| formula | space group | case | theory | result | experimental value |
|---|---|---|---|---|---|
| Fe₉O₁₆V₃ | P2/m, no. 10 | - | r²SCAN+U | formation energy from the elements -1.86 eV per atom | - |
| CoMn₄Ni₃Te₄ | P4̄3m, no. 215 | - | DFT-PBE | V/N 17.8 A^3/atom | - |
| MnTi | Pm3̄m, no. 221 | - | DFT-r2SCAN | ρ 6.16 g/cm3; energy relative to the most stable decomposition products -21 meV/atom; cohesive energy Ec 4.08 eV per atom; electronic density of states at the Fermi level N(EF) 0.89 per eV per atom | - |
| Fe₂GeLaP | I4mm, no. 107 | - | DFT-r2SCAN | net magnetic moment μ 0.00 μB/atom | - |
| GeSb₃Zr₅ | P6₃/mcm, no. 193 | - | DFT-r2SCAN | formation energy from the elements -0.89 eV per atom | - |
| Ba₃NRb | P6₃/mmc, no. 194 | - | r²SCAN+rVV10 | net magnetic moment μ 0.00 μB/atom | - |
| SiNBr | Pca21 | start: r²SCAN | G0W0@r²SCAN | smallest direct energy gap from single-shot GW with r²SCAN orbitals and eigenvalues 7.16 eV; difference between the direct and fundamental band gaps (G0W0 from r2SCAN) 0.00 eV | - |
| BaCrSe2 | Cmcm | - | DFT-PBE | net magnetic moment μ 0.00 μB/atom | - |
| CaYAlO₄ (CALYO) | I4mm, no. 107 | - | DFT-r2SCAN | V/N 11.2 A^3/atom | - |
| M'-yttrium tantalate | P2/c, no. 13 | - | DFT-HSE06 | calculated band gap Eg 5.76 eV | optical gap = 5.1 eV (at an unstated temperature, from absorption and luminescence, on a powder) |
| AuMn₆Ru₂ | I4/mmm, no. 139 | - | DFT-r2SCAN | net magnetic moment μ 0.00 μB/atom | - |
| NaPF₆ (sodium hexafluorophosphate) | R3̄, no. 148 | - | DFT-r2SCAN | net magnetic moment μ 0.00 μB/atom | - |